Calculated properties

| compound | symmetry | system | functional | atomic volume [A^3/atom] | lab value |
|---|---|---|---|---|---|
| Sc$_{3}$In$_{3}$AlN$_{7}$ (scandium indium aluminum nitride) | Cm | (001) plane strained biaxially by +3% | MACE-MPA-0 (machine-learned potential) | 12 | - |
| I2 Li4 Se2 Sr1 | P4/mmm | uniaxial strain ε = +1% along [110] | RPBE | 31 | - |
| NbP (niobium phosphide) | I4$_{1}$md | - | r²SCAN | 16 | - |
| ScAlO$_{3}$ (scandium aluminum oxide) | R3c | - | WC | 10 | ScAlO3 (Pnma): volume 9.30 Å³/atom (diffraction) |
| F1 P1 Sr1 Zn1 | P4/nmm | - | PBE+D4 | 18 | volume 18.31 Å³/atom (diffraction) |
| Mg$_{2}$TiSnO$_{6}$ (magnesium titanium tin oxide) | R3 | - | GGA-PBEsol | 11 | - |
| Ti$_{3}$AlC$_{2}$ (titanium aluminum carbide) | P6$_{3}$/mmc | (0001) plane strained biaxially by -0.5% | PET-MAD-S 1.6 (machine-learned potential) | 13 | - |
| S7 Sn3 Te1 Zr1 | R3m | - | SevenNet-0 (machine-learned potential) | 25 | - |
| rock-salt NaCl | Fm-3m | - | PBE+D2 | 23 | volume 22.43 Å³/atom (diffraction) |
| LaCo$_{5}$ intermetallic | Cccm | uniaxial strain ε = -2.4% along [010] | DFT-LDA | 13 | unstrained LaCo5 (P6/mmm): volume 14.96 Å³/atom (diffraction) |
| ordered W$_{0.5}$Mo$_{0.5}$Te$_{2}$ | P-6m2 | - | DFT-LDA | 24 | - |
| TaV2WCN3 | P3m1 | - | PET-OMAD-S (machine-learned potential) | 10 | - |